How well do first-principles methods describe LiBaB9O15 (R-3c)?

### Lattice constant c
| source | value | notes |
|---|---|---|
| r²SCAN | 17.06 Å | calculated |
| r2SCAN+D3 | 17.02 Å | calculated |
| GGA-PBEsol | 17.18 Å | calculated |
| RPBE | 17.38 Å | calculated |
| DFT-LDA | 17.01 Å | calculated |
| PBE0 | 17.1 Å | calculated |
| LAK | 16.95 Å | calculated |
| BEEF-vdW | 17.2 Å | calculated |
| vdW-DF-cx | 17.2 Å | calculated |
| HSE | 17.07 Å | calculated |
| rVV10 | 17.14 Å | calculated |
| r2SCANh | 17.03 Å | calculated |
| GGA-PBE | 17.23 Å | calculated |
| rev-vdW-DF2 | 17.14 Å | calculated |
| measured | 17.067 Å | diffraction |
| measured | 17.033 Å | 293 K, diffraction |

### Volume
| source | value | notes |
|---|---|---|
| LAK | 11.52 Å³/atom | calculated |
| optB88-vdW | 11.54 Å³/atom | calculated |
| r2SCANh | 11.43 Å³/atom | calculated |
| r2SCAN0 | 11.34 Å³/atom | calculated |
| GGA-PBEsol | 11.52 Å³/atom | calculated |
| DFT-LDA | 11.04 Å³/atom | calculated |
| SCAN | 11.42 Å³/atom | calculated |
| PBE0 | 11.58 Å³/atom | calculated |
| r2SCAN+D4 | 11.4 Å³/atom | calculated |
| HSE | 11.58 Å³/atom | calculated |
| r²SCAN | 11.5 Å³/atom | calculated |
| GGA-PBE | 11.9 Å³/atom | calculated |
| rev-vdW-DF2 | 11.55 Å³/atom | calculated |
| revPBE+D3 | 11.71 Å³/atom | calculated |
| measured | 11.37 Å³/atom | 293 K, diffraction |

### Lattice constant a
| source | value | notes |
|---|---|---|
| HSEsol | 10.93 Å | calculated |
| GGA-PBEsol | 10.99 Å | calculated |
| DFT-LDA | 10.81 Å | calculated |
| revPBE | 11.29 Å | calculated |
| revPBE+D3 | 11.1 Å | calculated |
| AM05 | 11.07 Å | calculated |
| SCAN | 11 Å | calculated |
| rev-vdW-DF2 | 11.02 Å | calculated |
| LAK | 11.07 Å | calculated |
| r²SCAN | 11.02 Å | calculated |
| PBE+D3 | 11.05 Å | calculated |
| PBE0 | 11.04 Å | calculated |
| GGA-PBE | 11.15 Å | calculated |
| vdW-DF-cx | 11.01 Å | calculated |
| measured | 10.964 Å | 293 K, diffraction |
| measured | 10.982 Å | diffraction |